Simulation summary

formula	space group	case	method	remark	result	experimental value
Sb₂Se₂Te	R3̄m	-2% [112̄0] uniaxial strain	r2SCAN+D3(BJ)	-	mean transverse strain 0.675 %	-
Y3Zn2In	P4/mmm	-	DFT-PBEsol	without LO-TO splitting	top optical phonon 154 cm-1	-
Sc2Zn	I4/mmm	on the lattice of Hf2Zn	OFR2	-	density of states within about 0.2 eV of the Fermi level 1.295 states/eV per atom; mean Fermi velocity 1.944 10⁵ m/s	-
RbGeO₆I	P312	-	MS0	-	computed smallest direct gap 3.299 eV	-
TiCrRu5Ir	Amm2	-	PET-OMat-S (machine-learned potential)	-	energy of formation -0.13 eV/atom	-
NiAs-type aluminium arsenide	-	(0001) in-plane biaxial strain of +1.2%	optB88-vdW	without LO-TO splitting	top optical phonon 383 cm-1	unstrained AlAs (zinc blende, F-43m): highest zone-centre phonon 363 cm⁻¹ (Raman)
ScAl₂	P6/mmm	-	DFT-PBEsol	-	resistivity times mean free path, ρλ (in the basal plane) 22.55 10⁻¹⁶ Ω m²; resistivity times mean free path, ρλ (along c) 10.10 10⁻¹⁶ Ω m²	-
orthorhombic perovskite MgTiO3	Pnma	-	DFT-PBEsol	-	lowest optical phonon at the zone centre (negative if imaginary) -128.5 cm⁻¹; mean electronic relative permittivity 6.214; long-wavelength refractive index (mean over directions) 2.493	MgTiO3 (geikielite (hexagonal), R-3): refractive index 2.19 (mean index)
PdAgNiSn2	P3m1	-	rMS-RPBEl	-	volume 18.3 Å³/atom	-
CsKMgSe₂	I4̄m2	-	optB88-vdW	-	mean electron mass 0.24 m_e	-
CaMgO2	Pmmn	+2.4% biaxial strain in the (001) plane	DFT-r2SCAN	-	volume 12.0 Å³/atom	-
Li2SrGeS4	I-42m	-	DFT-r2SCAN	-	volume 21.0 Å³/atom	volume 20.73 Å³/atom (293 K, diffraction)
Zr5Mo	C2/m	-1.2% biaxial strain in the (001) plane	DFT-PBEsol	without LO-TO splitting	top optical phonon 200 cm-1	-
ScAgO2	P63/mmc	at 8 GPa	WC	-	computed smallest direct gap 2.732 eV	-
MgB₂C₂	Pnnm	-	MN12-L	-	computed band gap 1.86 eV	-
ZnAl₄As₄Se	R3m	-	DFT-HSE06	-	lattice constant a 4.021 Å; lattice constant c 49.26 Å; density 3.987 g/cm³; mean distance to the nearest neighbour 2.441 Å	-
Ta₃WCo₂	Fmm2	-	EAM (force field)	-	lowest optical phonon at the zone centre (negative if imaginary) 83.62 cm⁻¹	-
B₃N₂As	I4̄m2	at a pressure of 5 GPa	HSE12s	-	computed smallest direct gap 1.927 eV	-
In4Ga2P3As3	P3m1	at 1 GPa	MGGAC	-	computed band gap 1.20 eV	-
La4Pt2Cu5Ag	Fmm2	-	PET-OMat-S (machine-learned potential)	-	bulk modulus 73 GPa	-
Zn4S3Te	I-42m	-	DFT-PBEsol	-	computed band gap 1.56 eV	-
Zn₃HgS₃Se	Amm2	-	r2SCAN+SOC	-	volume 21.8 Å³/atom	-
Mg₅S₄Se	R3m	-	DFT-PBEsol	-	energy of formation -1.37 eV/atom	-
FePt2Ni	P4/mmm	-0.75% uniaxial strain along [001]	DFT-PBEsol	-	lowest optical phonon at the zone centre (negative if imaginary) 106.2 cm⁻¹	-
SrAl2P2	P63/mmc	on the lattice of SrAl2As2	TASK	-	computed smallest direct gap 2.191 eV	-
InGa₅B₂Sb₈	R3m	-3% [112̄0] uniaxial strain	MACE-MPA-0+D3(BJ) (machine-learned potential)	-	lowest optical phonon at the zone centre (negative if imaginary) 19.97 cm⁻¹	-
Cs₂ThBr₂Cl₃I	Fmm2	-	DFT-HSE06	doubtful: it includes the strain energy of another functional's geometry	energy of mixing from Cs2ThBr5I and Cs2ThCl5I in the I4mm structure 0.275 meV/atom	-
α-bismuth sesquioxide	P2₁/c	(001) in-plane biaxial strain of +0.8%	B3LYP	-	computed smallest direct gap 4.033 eV	unstrained Bi2O3 (β, tetragonal, P-421c): band gap 2.58 eV
Zr₃AlC	Pm3̄m	-	optB88-vdW	-	volume 18.6 Å³/atom	-
Li₂TlPO₄	I4̄2m	-	DSH	-	computed band gap 5.77 eV	-
RbCsAg3AuP2	Cm	-	DFT-PBEsol	-	lowest optical phonon at the zone centre (negative if imaginary) 34.11 cm⁻¹	-
TaPtSe₃Te	Cm	(100) in-plane biaxial strain of -1.2%	HSE06+D3(BJ)	-	computed band gap 0.00 eV	-